* Mg5S4Te in I-4m2, +2.25% biaxial strain in the (001) plane: hybrid DFT (HSE06) minimum optical phonon frequency ω_min at the Γ point (imaginary modes negative) 57.03 cm⁻¹
* LiZnH3 in R-3c: optB88-vdW average electron effective mass 0.47 m_0
* Sc2CuGa in P4/mmm: DFT-PBEsol (remark: without LO-TO splitting) highest optical phonon frequency at Γ 270 cm⁻¹
* InGaSSe in Cm: r2SCAN+D3(BJ) V/N 23.8 Å3/atom
* MgSc4C2S in P-6m2: hybrid DFT (HSE06) (remark: doubtful: it includes the strain energy of another functional's geometry) enthalpy of formation -0.99 eV/atom
* SrSc2Te4 in P2/m: SevenNet-0 (machine-learned potential) enthalpy of formation -1.41 eV/atom
* V3W5 in P4/mmm: r2SCAN+SOC DOS near E_F (about ±0.2 eV) 0.524 states/eV per atom
* In4BiSb3 in P-43m: r2SCAN-L ΔH_mix relative to InSb (F-43m) and InBi (F-43m) 5.748 meV atom⁻¹
* Sc2InGa3N6 in Pm: DFT (r2SCAN) V/N 10.6 Å3/atom
* FeNiPt8 in P2/m: rVV10+SOC DOS near E_F (about ±0.4 eV) 1.167 states/eV per atom, highest spin magnetic moment among all atomic sites 2.943 μB, largest absolute orbital contribution to an atom's magnetic moment 0.064 μB
* AlB2N3 in Cmc21, P = 8 GPa: DFT (r2SCAN) minimum optical phonon frequency ω_min at the Γ point (imaginary modes negative) 218.8 cm⁻¹, mean κ_lat (T = 300 K) 134.9 W m⁻¹ K⁻¹, Tr(κ_L)/3 at 300 K with zero isotopic mass variance 141.8 W m⁻¹ K⁻¹
* Sc2Te2O6ClF in Pm: DFT (r2SCAN) m_h* (harmonic average over directions) 3.195 m_0
* Ti5Ru4Al in P4/mmm: MACE-MPA-0 (machine-learned potential) minimum optical phonon frequency ω_min at the Γ point (imaginary modes negative) 65.48 cm⁻¹
* MgSiP2 in Pna21: hybrid DFT (HSE06) V/N 20.9 Å3/atom; vs observed: MgSiP2 (I-42d): volume = 20.65 Å³/atom (diffraction)
* CuAsTe in P-3m1: hybrid DFT (HSE06) V/N 25.2 Å3/atom
* Fe8SbAs2P in Imm2: DFT-PBEsol D_calc 8.214 g/cm3, nearest-neighbor distance averaged over all atoms 2.332 Å, cell parameter a 5.109 Å, cell length b 5.137 Å, unit-cell parameter c 11.54 Å, average distance d_avg from Sb to the 9 nearest atoms 2.531 Å
* RuGa2 in Fddd, P = 4.5 GPa: hybrid DFT (HSE06) computed E_gap 0.59 eV; vs observed: RuGa2 (Fddd) at ambient pressure: band gap = 0.36 eV (polycrystal, 95% dense, Arrhenius fit of resistivity above 500 K)
* ordered Ge0.25Si0.75O2 in C2/m: rigid-ion Morse (force field) V/N 8.6 Å3/atom
* Mo2SeTe3 in Pm, -1.5% uniaxial strain along [100]: rVV10 (remark: without LO-TO splitting) highest optical phonon frequency at Γ 293 cm⁻¹
* ScCoIr2B2 in Cccm: DFT (r2SCAN) enthalpy of formation -0.62 eV/atom
* Y6Pt3AlGa2 in C2: hybrid DFT (HSE06) computed E_gap 0.00 eV
* Li4Sr3Ge2N6 in C2/m: DFT-PBEsol enthalpy of formation -0.68 eV/atom
* Hg6S3Se2Te in P-4m2: Stillinger-Weber (force field) minimum optical phonon frequency ω_min at the Γ point (imaginary modes negative) 30.49 cm⁻¹
* LiC2HO2 in P-1, -1.5% axial strain in the [100] direction: PET-MAD-S 1.6 (machine-learned potential) total energy per atom referenced to zero strain 0.418 meV atom⁻¹, uniaxial stress (tension positive) -0.808 GPa